DFT results

crystal & space group & functional & result & expt. \\
\hline
Pd2PtAu & R-3m & r²SCAN & highest magnetic moment on any atom 0.40 Bohr magnetons; magnetization 0.18 T; modulus of the electron spin polarization P(EF) 43 %; energy of the lowest non-ferromagnetic order relative to the ferromagnetic state 1 meV per magnetic atom & - \\
VPS3 & R-3 & r²SCAN+rVV10 & highest magnetic moment on any atom 2.23 Bohr magnetons; magnetization 0.00 T; energy of the lowest non-ferromagnetic order relative to the ferromagnetic state -282 meV per magnetic atom & - \\
Ni2ScSbO6 & R3 & r²SCAN+rVV10 & highest magnetic moment on any atom 1.61 Bohr magnetons; magnetization 0.00 T; energy of the lowest non-ferromagnetic order relative to the ferromagnetic state -26 meV per magnetic atom & ordered moment = 1.72 μB (for Ni, 4 K, neutron powder diffraction) \\
MnRhSn & P6_3/mmc & r²SCAN & highest magnetic moment on any atom 4.03 Bohr magnetons; magnetization 0.96 T; modulus of the electron spin polarization P(EF) 4 %; energy of the lowest non-ferromagnetic order relative to the ferromagnetic state 51 meV per magnetic atom & - \\